Calculated properties

CeBa<sub>2</sub>GeO<sub>6</sub> (space group Fm-3m) was studied in PBEsol, where its ρ equals 6.84 g/cm³ and its formation energy ΔE<sub>cp</sub> relative to the most competing phases equals 44 meV atom⁻¹.
GaZnScCaAs<sub>2</sub>O<sub>2</sub> (space group R3m) (carriers: electrons) was studied in HSE06, where its min[E<sub>CB2</sub>(k) − E<sub>CB1</sub>(k)] for k near the CBM (HSE06, up to 5 eV) equals 0.74 eV.
Within r²SCAN+U, iron(II) oxide (FeO) (space group C2/c) is found to have a site magnetic moment (max.) of 3.39 Bohr magnetons, a magnetic polarization J of 0.00 T and an E(lowest non-FM order) − E(FM) of -52 meV per magnetic atom. Experimentally, FeO (Fm-3m) has an ordered moment of 4.03 μB (for Fe, for the composition Fe₀.₉₉O, at 8 K, by neutron diffraction, on a powder).
Ag<sub>2</sub>Ba<sub>2</sub>LiKTe<sub>6</sub> (space group Pmmn) was studied in r²SCAN+rVV10, for the best-conducting or the mean polarisation, where its energy ħω_pl of the lowest plasma resonance (highest-conductivity or mean polarisation) equals 2.12 eV.
orthorhombic vanadium pentoxide (space group Pmmn) was studied in r²SCAN+D4, where its modulus of rigidity (G) equals 38 GPa and its Young's modulus of elasticity equals 98 GPa.
Within a learned potential, harmonic, on a structure that the potential relaxed and DFT didn't, La<sub>2</sub>YGa<sub>3</sub>O<sub>9</sub> (lanthanum yttrium gallium oxide) (space group P3c1) is found to have a lowest Γ-point optical phonon frequency from a machine-learned potential (negative if imaginary) of -35 cm^-1, an ω<sub>max</sub>(Γ) (MLIP, no LO-TO splitting) of 750 cm^-1, a lowest cell-doubling zone-boundary phonon frequency (MLIP, imaginary modes shown as negative) of 16 cm^-1, a MLIP minimum phonon frequency ω<sub>min</sub> (negative if imaginary, otherwise 0) of -35 cm^-1 and a maximum phonon frequency (machine-learning potential) of 750 cm^-1.
GaGe<sub>2</sub>As (space group R3m) was studied in HSE06, where its calculated band gap E<sub>g</sub> equals 0.93 eV.
Ti<sub>7</sub>O<sub>11</sub> (titanium oxide) (space group C2/m) was studied in r²SCAN, where its ρ equals 4.46 g/cm³, its formation energy ΔE<sub>cp</sub> relative to the most competing phases equals 17 meV atom⁻¹, its energy of cohesion equals 6.74 eV atom⁻¹ and its electronic density of states at the Fermi level N(E<sub>F</sub>) equals 0.32 per eV per atom.
KNa<sub>4</sub>Ca<sub>4</sub>As<sub>4</sub>O<sub>16</sub>F (space group I4/m) was studied in r²SCAN, where its ρ equals 3.57 g/cm³, its formation energy ΔE<sub>cp</sub> relative to the most competing phases equals 16 meV atom⁻¹ and its energy of cohesion equals 4.70 eV atom⁻¹.
Within Boltzmann equation in r²SCAN+U, Zn2Ni3O8 (space group C2/m) is found to have a r2SCAN+U coherence fraction κ<sub>C</sub>/(κ<sub>P</sub> + κ<sub>C</sub>) at 300 K of 2 %, a r2SCAN+U Boltzmann-transport phonon thermal conductivity anisotropy factor (highest/lowest direction) at T = 300 K of 1.75, a lowest directional κ<sub>L</sub> at 300 K (r2SCAN+U, phonon BTE) of 12.72 W/m-K, an average frequency-normalised phonon broadening at 300 K at the r2SCAN+U level of 1.1 % and an average lattice thermal conductivity at 300 K from the Boltzmann transport equation with r2SCAN+U of 17.47 W/m-K.
ordered ZnTe<sub>0.8</sub>Se<sub>0.2</sub> (space group P3m1) was studied in r²SCAN, where its calculated Kane energy at the minimum direct band gap equals 0.76 eV.
ScCrBC (space group P63mc) was studied in r²SCAN, where its atomic volume equals 10.8 Å^3/atom.